{"compound": "NaLi₂Nb₃O₆", "space_group": "No. 8", "method": "DFT (r2SCAN)", "remark": "doubtful", "electron effective mass [m_0]": 1.58}
{"compound": "RbAlSi", "space_group": "No. 187", "method": "PET-OMAD-S (machine-learned potential)", "volume [Å^3/atom]": 29.7}
{"compound": "TaV₂W₃", "space_group": "No. 38", "method": "WC", "mean density of states in a window of roughly ±0.2 eV centred on EF [states/eV per atom]": 0.832}
{"compound": "ordered Ge₀.₅Sn₀.₅S₀.₇₅Se₀.₂₅", "space_group": "No. 6", "method": "WC", "remark": "doubtful: it includes the strain energy of another functional's geometry", "E_form [eV per atom]": -0.36}
{"compound": "1T-TiS₂", "system": "+1.2% shear strain between [1-100] and [11-20]", "method": "rVV10", "lowest optical-branch frequency at the BZ center (negative for an imaginary mode) [cm⁻¹]": 104.8}
{"compound": "ordered In₀.₅Al₀.₅Cl₃", "space_group": "No. 5", "system": "+0.5% biaxial strain in the (001) plane", "method": "BEEF-vdW", "E_strain [meV atom⁻¹]": 0.141, "average in-plane stress (tensile positive) [GPa]": 0.351}
{"compound": "Y₂ZnAl", "space_group": "No. 123", "method": "DFT-PBEsol", "orientation-averaged ρλ product [10⁻¹⁶ Ω m²]": 19.63, "ρλ perpendicular to the c-axis [10⁻¹⁶ Ω m²]": 17.87, "ρ0 × λ (∥ c) [10⁻¹⁶ Ω m²]": 24.46, "Poisson's ratio νH in the Hill approximation": 0.248, "longitudinal wave speed cL in a polycrystal [km/s]": 4.937, "polycrystalline shear wave velocity [km/s]": 2.859}
{"compound": "GaAl₂PAs₂", "space_group": "No. 44", "method": "sX-LDA", "theoretical smallest valence-to-conduction band gap at the same k-point [eV]": 2.088}
{"compound": "TaVWRu", "space_group": "No. 99", "system": "-3% uniaxial strain along [110]", "method": "DFT (r2SCAN)", "remark": "without LO-TO splitting", "highest phonon wavenumber at q = 0 (without LO–TO splitting) [cm⁻¹]": 307}
{"compound": "stannite Cu₂HgSnS₄", "system": "-0.75% biaxial strain in the (001) plane", "method": "hybrid DFT (HSE06)", "theoretical smallest valence-to-conduction band gap at the same k-point [eV]": 0.859, "E_strain [meV atom⁻¹]": 0.678, "average in-plane stress (tensile positive) [GPa]": -0.621, "measured": "unstrained Cu2HgSnS4 (I-42m): optical gap = 0.9 eV (at an unstated temperature)"}
{"compound": "MgCuP", "space_group": "No. 216", "method": "TASK", "harmonic average of the effective mass of holes over crystal directions [m_0]": 0.326}
{"compound": "tetragonal YOF", "method": "B3LYP", "theoretical bandgap [eV]": 6.87, "measured": "YOF (R-3m): band gap = 7.2 eV (powder)"}
{"compound": "Rb₃K₃Te₂SSe₃", "space_group": "No. 146", "method": "DFT-PBEsol", "longitudinal wave speed cL in a polycrystal [km/s]": 2.764, "polycrystalline shear wave velocity [km/s]": 1.487, "Debye temperature from elastic constants [K]": 147.7}
{"compound": "perovskite Ti₃AlC", "system": "+1.5% uniaxial strain along [110]", "method": "DFT-PBEsol", "lowest optical-branch frequency at the BZ center (negative for an imaginary mode) [cm⁻¹]": 221.6}
{"compound": "Ba2LaRuO6", "space_group": "R-3", "system": "+2% uniaxial strain along [11-20]", "method": "mTASK", "remark": "not the ground state", "maximum local spin moment [μB]": 2.244, "measured": "unstrained Ba2LaRuO6 (P-1): ordered moment = 1.96 μB (powder, for Ru, neutron diffraction)"}
{"compound": "MgZn₂In₂O₆", "space_group": "No. 160", "method": "HISS", "theoretical bandgap [eV]": 3.44}
{"compound": "Tl₂SCl₆", "space_group": "No. 225", "method": "DFT (r2SCAN)", "volume [Å^3/atom]": 25.8}
{"compound": "K₂VCl₃F", "space_group": "No. 71", "method": "hybrid DFT (HSE06)", "remark": "not the ground state", "E_form [eV per atom]": -2.28}
{"compound": "half-Heusler NbRuSb", "space_group": "F-43m", "method": "PBEsol+DMFT", "largest persistent d-electron local moment in the paramagnet [μB]": 0.027, "largest equal-time local magnetic moment of any d shell [μB]": 1.700}
{"compound": "ordered Zn₁.₅Hg₀.₅WO₄", "space_group": "No. 1", "system": "+2.4% uniaxial strain along [001]", "method": "hybrid DFT (HSE06)", "theoretical smallest valence-to-conduction band gap at the same k-point [eV]": 2.126}
{"compound": "V₄Mo₃", "space_group": "No. 166", "method": "DFT (r2SCAN)", "theoretical bandgap [eV]": 0.00}
{"compound": "MgSn₂S₂Se", "space_group": "No. 71", "method": "mBEEF", "electron effective mass [m_0]": 0.27}
{"compound": "InAl₂BAs₄", "space_group": "No. 160", "method": "DFT-PBEsol", "volume [Å^3/atom]": 21.8}
{"compound": "Co3IrSb4Te4", "space_group": "R3", "method": "vdW-DF3-opt1", "remark": "doubtful: the gap is so narrow that the bands may be inverted", "harmonic average of the effective mass of holes over crystal directions [m_0]": 0.302}